Calculated properties

Crystal & Symmetry & Case & Functional & Result & measured \\
\hline
hexagonal GaSe & P-6m2 & - & HSE & calculated least direct gap 1.75 eV; calculated band gap with spin-orbit coupling 1.72 eV & smallest direct gap 2.03 eV (ε, single crystal, 300 K, from excitonic lineshape fit to absorption edge, E perpendicular to c, optical absorption), band gap 2.0 eV (300 K) \\
rhombohedral CaPbSe2 & R-3m & - & HSE & density-of-states mass of the holes in HSE06 0.27 mₑ; density-of-states mass of the electrons in HSE06 0.25 mₑ; complexity factor of the holes in HSE06 0.9; hole mass in HSE06, in the lightest direction 0.28 mₑ; hole mass in HSE06, in the heaviest direction 0.29 mₑ; least vertical distance from the holes' band to the next, near its edge, in HSE06 0.97 eV & - \\
cubic Fe3OTa3 & Fd-3m & - & Meep, on r²SCAN & wire-grid extinction ratio at 365 nm 34.0 dB; wire-grid transmittance at 365 nm 65 % & - \\
HfTi2Nb3 & Cmmm & - & GGA-PBEsol & shear modulus 38 GPa; Young's modulus 105 GPa & - \\
Y4CuSb4 & Pnma & no spin & r²SCAN & density 6.11 g/cm³; cohesive energy 4.59 eV/atom; states at Fermi level 0.242 per eV per atom & - \\
Mg2SeS & R-3m & - & r²SCAN & net magnetic moment 0.00 μB per atom & - \\
CaHfNi2BiSb & P-4m2 & temperature: 300 & r²SCAN & lattice thermal conductivity in its best direction at 300 K by the Boltzmann equation in r2SCAN 6.45 W/(m K); mean lattice thermal conductivity with one isotope of each element at 300 K by the Boltzmann equation in r2SCAN 6.41 W/(m K); share of the heat-carrying phonons' scattering that is by four-phonon collisions at 300 K by the Boltzmann equation in r2SCAN 4.2 %; free path beyond which half of the heat is carried at 300 K by the Boltzmann equation in r2SCAN 36.0 nm; lattice thermal conductivity along a at 300 K by the Boltzmann equation in r2SCAN 6.45 W/(m K); lattice thermal conductivity along b at 300 K by the Boltzmann equation in r2SCAN 6.45 W/(m K) & - \\
orthorhombic AlCsO2 & Cmce & - & r²SCAN0 & calculated least direct gap 6.77 eV; density 4.35 g/cm³; energy above competing phases 37 meV/atom & - \\
rhombohedral O12Sm4Ti3 & R-3 & - & r²SCAN & density 7.04 g/cm³; energy above competing phases 30 meV/atom & - \\
rhombohedral GeO3Sn & R-3 & - & r²SCAN+rVV10 & volume 14.6 Å³ per atom & - \\
cubic Bi12O20Sn & I23 & - & HSE & calculated least direct gap 4.04 eV; density 9.00 g/cm³; energy above competing phases 23 meV/atom & - \\
hexagonal ordered MgTe0.5S0.5 & P63/mmc & - & r²SCAN+rVV10 with independent particles and HSE06's gap, at long wavelengths & long-wave birefringence by independent particles 0.006; long-wave refractive index by independent particles 2.55 & - \\
tetragonal CrMg30NiO32 & P4/mmm & - & r²SCAN+U & density 3.76 g/cm³; energy above competing phases 31 meV/atom & - \\
MnCoP8 & C2/c & - & GGA-PBEsol & volume 14.3 Å³ per atom & - \\
full-Heusler GeRu2Ti & - & temperature: 300 & Boltzmann equation in r²SCAN & mean width of the phonons, as a share of their frequency, at 300 K by the Boltzmann equation in r2SCAN 0.28 %; share of the lattice thermal conductivity that is tunnelling between modes at 300 K by the Boltzmann equation in r2SCAN 0.46 % & - \\
triclinic F24Ge4Hg9Lu2 & P-1 & wavelength: 633, thickness: 10 & r²SCAN+D4 & redness a* -1; yellowness b* 10; chroma C* 10; share of sunlight that a flat surface absorbs 48 %; transmittance of daylight through a film 10 nm thick 75 %; width of the hyperbolic range of photon energy 1.22 eV & - \\